FeN [F-43m], (331) facet by r2SCAN meta-GGA (remark: may be polar) -> surface energy 1.75 J/m2
Nb3O7 [C2/m] by r2SCAN meta-GGA (remark: the magnetic order is undecided) -> largest atomic moment 0.19 μB, magnetisation 0.05 T, size of the spin polarisation at Fermi level 4 %, lead of parallel spins over the best other order 0.0 meV per magnetic atom
MnTiN2 [P4/mmm] by r2SCAN meta-GGA -> formation energy -1.28 eV/atom
L12 CeAl3 by r2SCAN meta-GGA -> shear modulus 59 GPa, Young's modulus 138 GPa
La2Mn2O3Se2 [I4/mmm] by HSE06 hybrid DFT -> largest atomic moment 4.02 μB, magnetisation 0.00 T, lead of parallel spins over the best other order -143 meV per magnetic atom; vs observed: ordered moment 4.147 μB (for Mn, 6 K, neutron powder diffraction)
In2Ga13RhO24 [P-1] by r²SCANh -> volume 10.9 Å³/atom
Zr7W2Ge2C8 [P63/mmc] by DFT-LDA -> bulk modulus 231 GPa
BaMgAl4CSe6 [F-43m], (110) facet by r2SCAN meta-GGA -> ionization energy 6.17 eV